Computed values

Within SevenNet-l3i5 (machine-learned potential), ε-iron monosilicide (+0.8% biaxial strain in the (001) plane) is found to have an E_strain of 0.894 meV/atom and an average in-plane stress (tensile positive) of 1.622 GPa.
Within CHGNet 0.3.0 (machine-learned potential), HfVO4 (P4/mmm) is found to have a volume of 10.1 Å³/atom.
Within SevenNet-0 (machine-learned potential), Ta2NbN3 (P3) (-1.6% uniaxial strain along [11-20]) is found to have an E_strain of 1.503 meV/atom and a σ_uniaxial (tensile > 0) of -2.557 GPa.
Within PBE, MoMnHgAl9 (P-6m2) is found to have an average DOS within approximately ±0.4 eV of the Fermi level of 0.607 states/eV per atom.
PdNi3GeSi (Pmma) (at 4.5 GPa) was studied in PBE, where its maximum first-shell bond length around palladium equals 2.786 Å and its volumetric strain equals -2.460 %.
Within PBEsol, cubic strontium manganite is found to have a Debye temperature derived from elastic moduli of 662.0 K.
WTeO6 (P2_1/c) was studied in PBE, where its formation energy per atom equals -1.27 eV atom⁻¹.
In experiments on TiO2 (phase not stated), the formation enthalpy is -939.7 kJ/mol (298.15 K). titanium dioxide (TiO2) (Pnma) was studied in PBE, where its formation energy per atom equals -3.02 eV atom⁻¹.
Ti2VS4Se2 (P3m1) (-2% biaxial strain in the (0001) plane) was studied in PBE+D3(BJ), where its magnetization M equals 0.09 Bohr magnetons per atom.
In experiments on unstrained BN (zinc blende (cubic), F-43m), the highest zone-centre phonon is 1056 cm⁻¹ (Raman scattering). boron nitride (BN) (F-43m) (-1.5% biaxial strain in the (111) plane) was studied in PBE (remark: without LO-TO splitting), where its maximum zone-center phonon frequency (no LO-TO splitting) equals 1079 cm-1.
Hf2V2Si3Ge (Pm) was studied in SevenNet-l3i5 (machine-learned potential) (remark: without LO-TO splitting), where its maximum zone-center phonon frequency (no LO-TO splitting) equals 452 cm-1.
Experimentally, unstrained Fe0.5Co0.5 (B2, Pm-3m) has an ordered moment of 3 μB (for Fe, ordered alloy, approximate value, polarised neutron diffraction). B2 CoFe (-3.6% biaxial strain in the (001) plane, other dimensions held) was studied in PBEsol, where its average DOS within approximately ±0.2 eV of the Fermi level equals 0.806 states/eV per atom, its average vF equals 3.494 10⁵ m/s, its spin polarization P close to the Fermi level equals -64.71 %, its maximum site-projected spin moment equals 2.567 μ_B, its E_strain equals 45.51 meV/atom and its average in-plane stress (tensile positive) equals -19.69 GPa.
ZrNb7 (P2/m) (-2.25% biaxial strain in the (100) plane, other dimensions held) was studied in ADP (force field), where its E_strain equals 20.57 meV/atom and its average in-plane stress (tensile positive) equals -8.777 GPa.
Within PET-OMat-S (machine-learned potential), Pd5CoSi2Ge (Amm2) (remark: without LO-TO splitting) is found to have a maximum zone-center phonon frequency (no LO-TO splitting) of 368 cm-1.
indium monosulfide (InS) (F-43m) (at 1.5 GPa) was studied in LDA (VWN) (remark: doubtful: it includes the strain energy of another functional's geometry), where its enthalpy with the C2/m phase taken as zero equals 397.2 meV/atom.
Measurements on AlRu (Pm-3m) find a volume of 13.39 Å³/atom (diffraction). Within rSCAN, CsCl-type AlRu is found to have a volume of 13.2 Å³/atom.